First-principles data

- α-SeSn, isolated sheet, 2 layers: rev-vdW-DF2 conduction band minimum below the vacuum level 3.7 eV; vs lab value: SeSn (orthorhombic (GeS-type, Pnma)): electron affinity 4.03 eV ((100) face, photoemission plus optical absorption)
- Br3RbZn (P6_3/mmc, #194): PET-OMat-S (machine-learned potential) average volume per atom 32 Å³ per atom